First-principles data

formula & space group & case & method & cell volume per atom [Å^3/atom] & expt. \\
\hline
Ti3V3GaGe & R3 & - & GGA-PBE & 14.9 & - \\
rhombohedral WTaC$_2$ & R$\bar{3}$m & - & PET-OMat-S (machine-learned potential) & 10.8 & - \\
NbMn2 & P63/mmc & spins ferromagnetic & GGA-PBE & 13.2 & - \\
rhombohedral Si$_5$C$_2$Ge$_2$Sn & R3m & - & GGA-PBEsol & 17.1 & - \\
hexagonal SrBa$_3$H$_6$N$_2$Se$_{12}$ & P$\bar{6}$ & at a pressure of 8 GPa & r²SCAN+D3(BJ) & 19.4 & - \\
tetragonal dihafnium nitride & P4$_2$/mnm & [001] axis strained uniaxially by +2% & CHGNet 0.3.0 (machine-learned potential) & 15.6 & - \\
trigonal Zn$_4$SeTe$_3$ & P3m1 & - & GGA-PBE & 28.0 & - \\
MoP & P-6m2 & -2% biaxial strain in the (10-10) plane & PET-OMAD-S (machine-learned potential) & 13.8 & unstrained MoP (P-6m2): volume = 14.35 Å³/atom (diffraction) \\